{"formula": "W3MoO12", "sg": "P4mm", "case": "+1.5% biaxial strain in the (001) plane, other dimensions held", "xc": "PBE", "remark": "doubtful: the gap is so narrow that the bands may be crossed or inverted", "calculated min. direct gap [eV]": 0.074}
{"formula": "SnLiN", "sg": "P63mc", "xc": "r2SCAN", "average volume per atom [Å³/atom]": 15.1}
{"formula": "Ge2ZrHfO6", "sg": "P4/mmm", "xc": "mBJ", "remark": "doubtful", "hole effective mass (harmonic mean over directions) [mₑ]": 1.760}
{"formula": "InGaO3", "sg": "R-3", "xc": "r2SCAN", "average volume per atom [Å³/atom]": 11.2, "observed": "InGaO3 (P63/mmc): volume 11.42 Å³/atom (diffraction)"}
{"formula": "ZnPbSe2", "sg": "P3m1", "xc": "PET-OMat-S (machine-learned potential)", "lowest ω_opt(Γ) (< 0 if imaginary) [cm^-1]": 23.96}
{"formula": "PtSnS4", "sg": "P3m1", "case": "biaxial ε∥ = +0.8%, (0001) plane", "xc": "PBE+D3(BJ)", "strain perpendicular to the (0001) plane [%]": -0.870}
{"formula": "GaAlO3", "sg": "Cm", "case": "+2% uniaxial strain along [010]", "xc": "PBE", "average volume per atom [Å³/atom]": 10.4}
{"formula": "Sc2CuInO4", "sg": "P-6m2", "xc": "PET-OMAD-S (machine-learned potential)", "remark": "without LO-TO splitting", "highest Γ-point phonon frequency [cm^-1]": 712}
{"formula": "MoZrNb2O8", "sg": "Pmm2", "xc": "revTPSS", "magnetization M [μB/atom]": 0.33}
{"formula": "alpha-calcium pentafluoroaluminate", "case": "shear strain of +3% between the [001] and [010] directions", "xc": "PBE0@PBE", "calculated min. direct gap [eV]": 10.17}
{"formula": "Ni2CuInSb", "sg": "P3m1", "xc": "MACE-MPA-0 (machine-learned potential)", "average volume per atom [Å³/atom]": 16.2}
{"formula": "Mn4YSi4", "sg": "P42/n", "xc": "PBE", "maximum spin magnetic moment on a single atom [μ_B]": 0.280}
{"formula": "VNbN2", "sg": "Pmm2", "xc": "PBE", "average volume per atom [Å³/atom]": 9.8}
{"formula": "Co7Ti4Ge3Si3", "sg": "R3m", "case": "biaxial ε∥ = -3%, (0001) plane", "xc": "r2SCAN", "remark": "doubtful: the average over energy may be far from the value at the Fermi level itself, and can even change the other way", "near-Fermi-level density of states (DOS, window half-width ≈ 0.4 eV) [states/eV per atom]": 0.694}
{"formula": "W2MoTa", "sg": "P2/m", "xc": "SevenNet-0 (machine-learned potential)", "remark": "without LO-TO splitting", "highest Γ-point phonon frequency [cm^-1]": 184}
{"formula": "SnTiSr2O6", "sg": "P4/mmm", "case": "+1% strain applied along the [100] axis", "xc": "SCAN", "calculated min. direct gap [eV]": 3.398}
{"formula": "CuAu-ordered GaAlAs2", "sg": "P-4m2", "xc": "LAK", "hole effective mass (harmonic mean over directions) [mₑ]": 0.210}
{"formula": "Zn4GeSiO8", "sg": "I-4", "xc": "PBEsol", "average volume per atom [Å³/atom]": 11.7}
{"formula": "CoLi3F6", "sg": "R-3", "xc": "PBE", "mass per unit volume [g cm⁻³]": 3.099, "avg. NN distance rNN [Å]": 1.908, "unit cell dimension a [Å]": 8.536, "c lattice constant [Å]": 9.874, "mean distance d_avg of the 6 nearest atoms from the Co site [Å]": 1.900}
{"formula": "AgLaO3", "sg": "R-3c", "case": "initial symmetry R-3c", "xc": "SevenNet-l3i5 (machine-learned potential)", "average volume per atom [Å³/atom]": 14.0}
{"formula": "MoWSe4", "case": "2D sheet, under an in-plane biaxial strain of -0.5%", "xc": "PBEsol", "remark": "doubtful", "electron effective mass m* [mₑ]": 0.66}
{"formula": "AlV6Sb", "sg": "Pm-3", "case": "biaxial ε∥ = -1.5%, (111) plane", "xc": "PBE", "average volume per atom [Å³/atom]": 14.4}
{"formula": "Mg2CaSb2", "sg": "P-3m1", "xc": "PET-OMAD-S+D3(BJ) (machine-learned potential)", "average volume per atom [Å³/atom]": 26.3, "observed": "volume 28.51 Å³/atom (diffraction)"}
{"formula": "BST 50/50", "sg": "Cm", "case": "biaxial ε∥ = +2%, (001) plane", "xc": "MACE-MPA-0+D3(BJ) (machine-learned potential)", "remark": "without LO-TO splitting", "highest Γ-point phonon frequency [cm^-1]": 758}